Compound, Symmetry, System, Method, Result, lab value
IrS2, Pnma, -, PBE+D3, unit cell dimension a 19.766 angstrom; lattice parameter b 3.578 angstrom; unit cell dimension c 5.616 angstrom, "a = 19.791, b = 3.567, c = 5.624 Å (diffraction, on the paper's own axes)"
cubic ZnTe, -, on the r2SCAN+rVV10 structure, DD-RSH-CAM with spin-orbit coupling, calculated Eg 2.50 eV, band gap = 2.3 eV (300 K)
tetragonal TlS, I4/mcm, -, r2SCAN-L, atomic volume 27.0 A^3/atom, volume = 25.76 Å³/atom (diffraction)
perovskite PrScO3, -, -, r2SCAN0, optical permittivity ε_opt 4.08, -